DFT results

Calculations on tetragonal Mo5 Ti3 (P4/mmm, tetragonal) with r2SCAN+SOC yield a heat of formation of -0.12 eV/atom.
Calculations on Fe4NiAl5 (P4/mmm) with EAM (force field) yield a volume per atom of 13.4 A^3/atom.
With PBEsol, we obtain for Fe3Si2 (R-3m) (-2.25% biaxial strain in the (0001) plane, other dimensions held) (remark: doubtful) a strain energy per atom of 22.79 meV per atom.
With PET-OMAD-S (machine-learned potential), we obtain for KBaP (F-43m) a volume per atom of 36.0 A^3/atom.
With HSEsol, we obtain for trigonal Hg5 P4 Sr1 (P-3m1, trigonal) a computed E$_{gap}$ of 0.00 eV.
Calculations on Al3InN4 (Pm-3m) with PBEsol yield a threshold energy for strong absorption (10 per micrometer) of 4.255 eV, a reflectance R at λ = 589 nm of 19.57 %, a n at 589 nm of 2.587, an extinction coefficient k at 589 nm of 0.000, a n at 193 nm of 3.503 and an extinction coefficient k at 193 nm of 1.413.
Calculations on tetragonal Al1 Au1 Te2 (I-42d, tetragonal) with PBEsol yield a G$_{VRH}$ of 19.89 GPa, a VRH-averaged elastic modulus E of 53.45 GPa, an elastic modulus C$_{11}$ of 74.31 GPa, an elastic modulus C$_{12}$ of 48.36 GPa and an elastic modulus C$_{13}$ of 48.94 GPa.
Calculations on rhombohedral C5 Hf1 Ti3 W1 (R3m, rhombohedral) with PBEsol yield a heat of formation of -0.76 eV/atom.
With PBEsol+DMFT, we obtain for murdochite-type Mg$_6$MnO$_8$ ([001] axis strained uniaxially by +1%) a max. long-lived d moment (PM state) of 2.992 Bohr magnetons and a max. instantaneous d moment of 3.195 Bohr magnetons.
When TiB (Pnma) is measured, the volume is 10.67 Å³/atom (diffraction). Calculations on TiB (Pnma) with PBEsol yield a volume per atom of 10.4 A^3/atom.
Calculations on monoclinic Si2 Ta1 (C2/m, monoclinic) ([001] axis strained uniaxially by -3%) with PBEsol yield a DOS within ~0.2 eV of E$_F$ of 0.549 states/eV per atom, a strain energy per atom of 12.16 meV per atom and an axial stress under uniaxial loading (tensile positive) of -7.796 GPa.
With PET-OMat-S (machine-learned potential), we obtain for Cd3Mg2Se3TeS (Cm) a volume per atom of 29.0 A^3/atom.
Calculations on cubic Fe1 Ga1 Mn1 W1 (F-43m, cubic) with PBEsol yield a heat of formation of -0.16 eV/atom.
With SOGGA, we obtain for PuS (Pm-3m) a DOS within ~0.2 eV of E$_F$ of 1.907 states/eV per atom, an average v$_F$ of 1.157 10⁵ m/s, a near-E$_F$ spin polarization of 87.63 % and a maximum atom-resolved spin moment of 5.512 Bohr magnetons.
Calculations on hexagonal Ag3 Al2 Sr1 (P6/mmm, hexagonal) ([0001] axis strained uniaxially by -3%) with r2SCAN+rVV10 yield a DOS within ~0.2 eV of E$_F$ of 0.471 states/eV per atom and an axial stress under uniaxial loading (tensile positive) of -1.923 GPa.
Calculations on tetragonal As3 Cu2 Rb1 Zn2 (P-4m2, tetragonal) with PBEsol yield a DOS within ~0.2 eV of E$_F$ of 0.426 states/eV per atom.
In the lab, K2 S5 (triclinic) shows a formation enthalpy of -475 kJ/mol. Calculations on monoclinic K2 S5 (C2/m, monoclinic) with LDA (remark: doubtful: it includes the strain energy of another functional's geometry) yield a heat of formation of -0.68 eV/atom.
With PBEsol, we obtain for Cd6Au (R-3) a crystallographic density D$_x$ of 10.25 g/cm3, a mean NN distance of 2.911 angstrom, an a of 7.726 angstrom, a c-axis lattice parameter of 8.197 angstrom and a mean distance d$_{avg}$ of the 12 nearest atoms from the Au site of 3.031 angstrom.
With LDA, we obtain for hexagonal Hf1 N2 W1 (P-6, hexagonal) ((10-10)-plane biaxial strain: +1.6%, cell clamped out of plane) a DOS within ~0.4 eV of E$_F$ of 0.171 states/eV per atom, a strain energy per atom of 13.61 meV per atom and an average in-plane stress (σ$_{xx}$ + σ$_{yy}$)/2 (tensile > 0) of 11.68 GPa.
Calculations on cubic La6 Se8 Y1 (Fm-3m, cubic) with WC yield a DOS within ~0.4 eV of E$_F$ of 0.504 states/eV per atom.
As measured, ScSi2 (P6/mmm) has a volume of 14.97 Å³/atom (diffraction). With PET-OMat-S (machine-learned potential), we obtain for ScSi2 (Cmcm) a volume per atom of 16.8 A^3/atom.
In experiments on unstrained WB (I41/amd), the volume is 10.27 Å³/atom (diffraction). Calculations on β-WB (under biaxial strain of +1.2% in the (001) plane) with HSE03 yield a volume per atom of 10.4 A^3/atom.
With r2SCAN, we obtain for rhombohedral Br6 Os1 Tl1 (R-3m, rhombohedral) ([11-20] axis strained uniaxially by -0.75%) a c-axis lattice parameter of 8.528 angstrom, a crystallographic density D$_x$ of 5.646 g/cm3, a mean NN distance of 2.591 angstrom, a shortest Br–X distance (X in the first shell) of 2.465 angstrom and a longest Br bond length in the first coordination shell of 2.467 angstrom.
With optPBE-vdW, we obtain for tetragonal Ag2 B1 In1 S4 (I-4, tetragonal) a directionally averaged hole effective mass (harmonic mean) of 0.803 m0.
With PBEsol, we obtain for trigonal ordered Ba$_{0.5}$Sr$_{0.5}$SO$_4$ (P-3m1, trigonal) an electron effective mass m* of 0.66 m0.
Calculations on orthorhombic Co2 Cu1 Pt2 (Imm2, orthorhombic) with PBEsol yield a volume per atom of 12.7 A^3/atom.
Calculations on MgP4O8 (P-1) with PBEsol yield a median energy of optical transitions of 6.452 eV.
With GLLB-SC, we obtain for monoclinic ordered Ga$_{0.5}$Al$_{0.375}$In$_{0.125}$As$_{0.75}$Sb$_{0.25}$ (Cm, monoclinic) a computed E$_{gap}$ of 0.71 eV.
With MGGAC, we obtain for tetragonal Bi1 Er1 Zr1 (P4/nmm, tetragonal) (6 GPa) (remark: doubtful) a DOS within ~0.2 eV of E$_F$ of 2.151 states/eV per atom.
Calculations on tetragonal Cr1 Mo1 Nb2 (P4/mmm, tetragonal) with PBEsol (remark: without LO-TO splitting) yield an ω$_{max}$(Γ) of 275 cm⁻¹.
With HSE06, we obtain for tetragonal B2 O4 Zn1 (I4/m, tetragonal) a volume per atom of 9.9 A^3/atom.
Experimentally, unstrained AgAlO2 (P63/mmc) has a volume of 11.09 Å³/atom (diffraction). Calculations on α-AgAlO$_2$ ([11-20] axis strained uniaxially by +0.75%) with r2SCAN yield a volume per atom of 11.1 A^3/atom.